Calculated properties

1. C18H18Cl2O [P-1]: HSE theoretical E_gap 5.11 eV
2. Fe2Cu10Sb4S13 [No. 121]: HSE theoretical E_gap 1.41 eV
3. spinel Ni3O4: HSE theoretical E_gap 0.00 eV
4. Eu2(C2O4)(HPO3)2·4H2O [No. 2]: HSE theoretical E_gap 3.27 eV
5. AlScTeO6 [No. 163]: GW (G0W0 from r²SCAN) theoretical E_gap 6.31 eV
6. Ga2BaPo4 [No. 97]: HSE theoretical E_gap 0.37 eV
7. Na2BaTiO4 [I-42m]: r²SCAN theoretical E_gap 4.77 eV
8. TmDy3Li4S8 [No. 166]: HSE (remark: 4f levels left out) theoretical E_gap 2.85 eV
9. Ir12La2P7 [No. 174]: r²SCAN theoretical E_gap 0.00 eV
10. Al3RhMg3Si2 [No. 189]: r²SCAN theoretical E_gap 0.00 eV
11. ScAuSi [P63mc]: HSE theoretical E_gap 0.00 eV
12. Au2BaS2 [No. 141]: HSE theoretical E_gap 2.46 eV; vs lab value: band gap 2.49 eV
13. HgRb3Ge2Br9 [No. 164]: HSE theoretical E_gap 1.04 eV
14. Sr2EuP2O8 [No. 166]: HSE theoretical E_gap 3.40 eV
15. Co3VP4O16 [No. 6]: HSE theoretical E_gap 1.42 eV
16. CrCsP2Se2S5 [No. 5]: HSE theoretical E_gap 2.88 eV